Computed values

Ir3Ge (I4/mcm); DFT (r2SCAN); density of states N(E) averaged over approximately E_F ± 0.2 eV 0.548 states/eV per atom
Pb₂SeTe (Pmn2₁, orthorhombic), (010) facet, 12.6 Å film; HSEsol (remark: doubtful: the cells may differ in a second way, such as a distortion that only some of them made, so their differences needn't come from the stated change); calculated VBM–CBM gap 1.03 eV; vs observed: bulk PbSe0.5Te0.5 (alloy, Fm-3m): band gap 0.3 eV (300 K, optical gap)
Sr₂GeN₂ (Cmce, orthorhombic), (110) facet, 9.7 Å film; hybrid DFT (HSE06); conduction band minimum below the vacuum level 1.88 eV
Sc3AlN4 (Pmmn); hybrid DFT (HSE06); volume per atom 10.6 Å³ per atom
Ti₄In₃, (0001) surface slab, about 12 Å thick ({0001} on the underlying hexagonal axes), with Ga for the outermost In; DFT (PBEsol); magnetic moment per atom 0.18 μB/atom
PdSe (P42/m); r2SCAN-L; density of states N(E) averaged over approximately E_F ± 0.4 eV 0.405 states/eV per atom
TaIrCu₂Ni₂ (Imm2, orthorhombic); DFT (r2SCAN); average distance from Ni to its 6 nearest neighbors 2.353 Å
BiSF (Pnma, orthorhombic), free-standing 2D crystal, 3 layers; HISS+SOC; calculated VBM–CBM gap 2.44 eV